| compound | symmetry | case | method | remark | result | observed |
|---|---|---|---|---|---|---|
| CdHoRbSe3 | Cmcm, no. 63 | - | DFT-HSE06 | 4f levels left out | calculated Eg 3.01 eV | - |
| KBaVO4 | Pnma | - | DFT-r2SCAN | - | cell volume per atom 17.0 Å³/atom | volume 17.08 Å³/atom (diffraction) |
| O4WY | Cmmm, no. 65 | - | DFT-r2SCAN | - | cell volume per atom 13.0 Å³/atom | - |
| FeCo2B | Pnma | (201) surface | DFT-r2SCAN | - | E_vac − EF 4.69 eV | - |
| Cu2MgSnTe4 | I-42m | - | DFT-r2SCAN | - | cell volume per atom 29.9 Å³/atom | - |
| CdWN2 | P63/mmc | - | r2SCAN+rVV10 | - | formation enthalpy -0.27 eV per atom | - |
| EuAl2Se4 | Cccm | - | DFT-HSE06 | - | calculated Eg 3.17 eV | - |
| Cr2Te4V | C2/m, no. 12 | (20-1) slab | DFT-r2SCAN | - | adsorption energy of intact H2O (r²SCAN) -0.64 eV | - |